In2Ga3PAs4 in R3m, (11-20) face, slab thickness = 8.2 Å by HSE06+D3(BJ) → electron affinity 3.64 eV
SiC in Cm, (010) face, slab thickness = 7.0 Å by DFT (PBE) → mean distance to the nearest neighbour 1.708 Å, distance between the film's outermost nuclei 5.987 Å, shortest distance between two atoms 1.411 Å
WRuN in P4/nmm by DFT (PBE) → formation energy -0.02 eV per atom
Sr2CaPbO in P4/mmm by PW91 (remark: doubtful: it includes the strain energy of another functional's geometry) → energy of mixing from Sr3PbO and Ca3PbO in the Pm-3m structure 18.50 meV/atom
yellow TlI, ultrathin sheet, 3-layer by rev-vdW-DF2 → electron affinity 3.11 eV; vs experiment: TlI (Cmcm): electron affinity = 3 eV (p-type)
beta-Li3PO4 by DFT (PBEsol) → mean electronic relative permittivity 2.574, long-wavelength refractive index (mean over directions) 1.604; vs experiment: refractive index = 1.557 (at 589 nm, middle principal value, optical mineralogy)
ZrTi4N5 in R-3m by r2SCAN meta-GGA → density of states within about 0.4 eV of the Fermi level 0.397 states/eV per atom
Ba2HfZrS3O3 in Cmmm by DFT (PBE) (remark: doubtful: the cell and its end members may not have kept one structure) → energy of mixing from Ba2HfZrO6 and Ba2HfZrS6 in the P4/mmm structure 172.2 meV/atom
InGaAl3P2As3 in Cm by PBE+D3(BJ) (remark: doubtful: it includes the strain energy of another functional's geometry) → energy of mixing from Ga2Al3P2As3 and In2Al3P2As3 in the Cm structure 0.658 meV/atom
CdNiSe2 in R3m, (11-20) face, slab thickness = 8.2 Å by r2SCAN meta-GGA (remark: doubtful: it includes the strain energy of another functional's geometry) → surface energy 0.42 J/m²
NiFe in R-3m, (11-20) face, slab thickness = 6.2 Å by DFT (PBEsol) → mean distance to the nearest neighbour 2.399 Å, distance between the film's outermost nuclei 4.886 Å, shortest distance between two atoms 2.355 Å
InScN2 in Cm, (010) face, slab thickness = 3.5 Å by r²SCAN+D3(BJ)-ATM → ionization energy 4.42 eV